Computed values

* hexagonal zinc monosulfide(112̄0) slab, 5.8 Å film: r²SCAN electron affinity 3.17 eV; vs measured: ZnS (phase not stated): electron affinity = 3.9 eV (300 K)
* Ni₂Pd₂PtFe(100) slab [C2], 6.5 Å film: r²SCAN (remark: doubtful: it includes the strain energy of another functional's geometry) surface energy 1.66 J/m2
* WMoSi4 [C2/m], (100) surface, 12.2 Å film: PBE surface energy 2.31 J/m2
* W₃Ge₂Si₄ [C2/m]: PBE (remark: doubtful: it includes the strain energy of another functional's geometry) formation energy -0.13 eV/atom
* TiTaMo6 [P4/mmm], Pb substituting for Ti, 1 in 4: PBE (remark: doubtful) substitution energy 3.23 eV
* GeTe (germanium(II) telluride), (112̄0)-oriented slab, about 13 Å thick, with Pb for the outermost Ge: r²SCAN electron affinity 3.58 eV
* CaKCO₃F(112̄0) slab [P6̄m2], 12.9 Å film: HSE06@PBE calculated smallest direct gap 5.631 eV
* NbTiBa₂O₆ [Fm3̄m]: PBEsol density of states within about 0.4 eV of the Fermi level 0.210 states/eV per atom
* TaTi₂LaO₈(100) slab [I4̄m2], 10.6 Å film: PBE surface energy 0.21 J/m2
* SnTiCd₂O₆ [R3]: BLYP bulk modulus 130 GPa
* NbTaO₅ [Pm], N_O center (next to 2 Ta), 1 in 20: HSE06@PBE calculated gap between filled and empty levels 2.108 eV, net spin moment of the cell 1 μB, largest spin moment on one atom 0.264 μB
* CuAu-ordered GaInSb₂: PET-OMat-S (machine-learned potential) bulk modulus 39 GPa
* Sn₂GePb [C2]: WC density of states within about 0.4 eV of the Fermi level 0.200 states/eV per atom
* ZrCo₂Si₂(100) slab [I4/mmm], 7.4 Å film: PBE work function 4.50 eV
* Ga₂PAs [Cm], Sn_Ga center (site 5 of 6), 16.7% Sn: r²SCAN calculated widest gap near the Fermi level 0.698 eV, calculated gap between filled and empty levels 0.000 eV; vs measured: undoped Ga2PAs (alloy, F-43m): band gap = 2.0 eV (300 K)
* InGaAl2N4 [I-4], (100) surface, 9.2 Å film: PBE electron affinity 4.27 eV
* chalcopyrite CuInS2 [I-42d], Hg substituting for In, 1 in 8: PBE lattice constant a 5.568 Å, lattice constant c 11.28 Å, mean distance from the doped site to its 4 nearest neighbours 2.578 Å, change in volume per atom 0.001 %
* NbPS [Immm], (001) surface, 6.0 Å film: PBE mean distance to the nearest neighbour 2.452 Å, distance between the film's outermost nuclei 4.803 Å, shortest distance between two atoms 2.238 Å
* TiZrNO [R3m], neutral V_Zr center, 28-atom cell: r²SCAN mean outward shift of the defect site's first shell of neighbours 0.062 Å, largest shift of a host atom 0.173 Å
* BiSb3S3Te3 [P1], neutral Sb interstitial, 30-atom cell, from the pure elements: PET-OMat-S+D3(BJ) (machine-learned potential) formation energy 1.69 eV
* Pt2GeSi [Pmn21], (100) surface, 7.3 Å film: PBEsol mean distance to the nearest neighbour 2.408 Å, distance between the film's outermost nuclei 5.796 Å, shortest distance between two atoms 2.345 Å
* NbTaV₂S₈ [Immm]: PBEsol formation energy -0.90 eV/atom
* HfTiO4 [C2/m], (001) surface, 6.5 Å film: PBE ionization energy 8.57 eV
* Ni₅Pt(110) slab [Pmmm], 6.3 Å film: PBE density of states within about 0.2 eV of the Fermi level 1.854 states/eV per atom, spin polarisation near the Fermi level -78.03 %, largest spin moment on one atom 0.787 μB
* CdPSe3 [R-3]: LDA volume 23.0 Å³/atom
* PdSi (palladium monosilicide) [P2₁3]: r²SCAN (remark: doubtful: the average over energy may be far from the value at the Fermi level itself, and can even change the other way) density of states within about 0.4 eV of the Fermi level 0.355 states/eV per atom
* hcp hafnium metal [P6₃/mmc], neutral Hᵢ center, 36-atom cell, from the pure elements: vdW-DF-cx (remark: doubtful: it includes the strain energy of another functional's geometry) formation energy -0.44 eV
* NbAs₂ (niobium diarsenide) [C2/m]: PBEsol volume 17.7 Å³/atom; vs measured: volume = 18.01 Å³/atom (295 K, diffraction)
* Zn₅S₄Se [R3m]: revTPSS calculated widest gap near the Fermi level 1.867 eV, calculated gap between filled and empty levels 1.867 eV
* Sn3S5Se [P3m1], Sb substituting for S (site 3 of 5), 5% Sb: PBE+D3(BJ) lattice constant a 3.705 Å, lattice constant c 17.65 Å, mean distance from the doped site to its 3 nearest neighbours 2.978 Å, change in volume per atom 1.310 %
* L12 LaPb3 [Pm-3m]: LDA volume 28.1 Å³/atom; vs measured: volume = 29.52 Å³/atom (diffraction)
* Ta2VN3 [P3], neutral V vacancy (3-fold site), 36-atom cell, from the pure elements: PBE formation energy 4.35 eV